magnesium monosulfide (P6₃mc, no. 186); CHGNet 0.3.0 (machine-learned potential); volume 23 Å³/atom [measured: MgS (Fm-3m): volume = 17.61 Å³/atom (diffraction)]